DFT results

In experiments on Gd2O2Te (I4/mmm), a = 3.962, c = 12.532 Å (diffraction). According to PBEsol, tetragonal Gd2O2Te (space group I4/mmm) has a cell parameter a of 3.925 angstrom, a c lattice constant of 12.44 angstrom, a mass per unit volume of 8.215 g/cm^3 and a ⟨dNN⟩ of 2.490 angstrom. At the HSE06 level, ZnCdHgSe3 (space group P3m1) shows a calculated band gap of 0.93 eV. According to PBE, InGaAs2 (space group Pmmn) has a density of states within about 0.2 eV of the Fermi energy of 0.551 states/eV per atom. At the optB88-vdW level, orthorhombic Mo2WNbS8 (space group Pmm2) shows a density of states within about 0.4 eV of the Fermi energy of 0.228 states/eV per atom. Experimentally, ZrSiO4 (zircon, I41/amd) has a shear modulus of 108.92 GPa (single crystal, 298 K, Hill average from single-crystal elastic constants, ultrasonic pulse) and a Young's modulus of 210 GPa (ceramic, sintered, 5-15% porosity). According to LDA, ZrSiO4 (space group F-43m) has a GH of 19.64 GPa, a Hill Young's modulus EH of 55.63 GPa, an elastic stiffness c11 of 128.4 GPa, an elastic stiffness c12 of 102.2 GPa and an elastic stiffness c44 of 25.75 GPa. At the PBE level, orthorhombic NbWO4 (space group Pmmm) (on the lattice of WIrO4) shows a ⟨dNN⟩ of 1.973 angstrom and an average distance from the Nb site to its 6 nearest neighbors of 2.028 angstrom. At the PBEsol level, monoclinic Ga2InAsSb2 (space group Cm) (+2.4% uniaxial strain along [100]) shows a maximum distance from Sb to its first-shell neighbors of 2.844 angstrom and an average Poisson strain of -0.523 %. At the SevenNet-0 (machine-learned potential) level, Zr3O (space group R-3c) shows an E_f of -1.37 eV per atom.